We ran evGW0 on Sr2PbO4-type Cd2O4Sn (geometry optimized with r2SCAN) and found that its theoretical minimum vertical gap between the valence and conduction bands is 2.35 eV. When tetragonal Mo5Si3 [I4/mcm, #140] is calculated with BLYP, the net spin moment is 0.00 μB/atom. When stolzite (O4PbW) is calculated with RPBE, the shear modulus of a randomly oriented polycrystal is 17.0 GPa, the polycrystalline elastic modulus E is 46.2 GPa, the isotropic transverse contraction ratio is 0.359, the elastic tensor component C11 is 81.8 GPa, the elastic tensor component C12 is 49.2 GPa and the elastic tensor component C13 is 40.9 GPa. We ran PBE on B6La [Pm-3m, #221] and found that its incompressibility is 175 GPa. In experiments on B6La (Pm-3m), the bulk modulus is 173 GPa (CaB6 type). When C2GeTi3 MAX phase is calculated with RPBE, the net spin moment is 0.00 μB/atom. We ran r²SCAN on Tl3TaS4 [I-43m] and found that its cohesive energy is 4.05 eV atom⁻¹. We ran optB88-vdW on K2EuGeSe5 [P21/c] and found that its formation enthalpy is -1.10 eV atom⁻¹. We ran r²SCAN+D3 on rock-salt BrLi and found that its theoretical minimum vertical gap between the valence and conduction bands is 6.04 eV. When BrLi (Fm-3m) is measured, the band gap is 7.95 eV (NaCl structure). When dolerophanite (Cu2O5S) is calculated with r²SCAN+D4, the formation enthalpy is -1.11 eV atom⁻¹. Experiment gives Cu2O5S (C2/m) a formation enthalpy of -223.8 kcal/mol, or -1.213 eV/atom (single crystal, 298 K). When L21 InPd2Zr is calculated with MS2, the lattice parameter along the a axis is 6.550 angstrom. When it is measured, a = 6.553 Å (polycrystal, powder X-ray diffraction). We ran vdW-DF2 on CaI2 [P-3m1, #164] and found that its lattice parameter along the a axis is 4.601 angstrom and its lattice parameter c is 7.140 angstrom. Experimentally, CaI2 (P-3m1) has a = 4.502 Å (CdI2 type). When B3Ba6BiS12 [P2_1/c, #14] is calculated with r²SCAN, the formation enthalpy is -1.65 eV atom⁻¹. When cubic KO3Ta is calculated with HSEsol, the highest Γ-point phonon frequency including LO-TO splitting is 827 cm⁻¹. When skutterudite As3Rh is calculated with optB86b-vdW, the formation enthalpy is -0.41 eV atom⁻¹. We ran PBE on 3R-ZrCl2 [R3m] and found that its formation enthalpy is -1.72 eV atom⁻¹. As measured, ZrCl2 (phase not stated) has a formation enthalpy of -120 kcal/mol (single crystal, 298.15 K). We ran LDA on åkermanite (Ca2MgO7Si2) and found that its high-frequency dielectric constant is 2.97.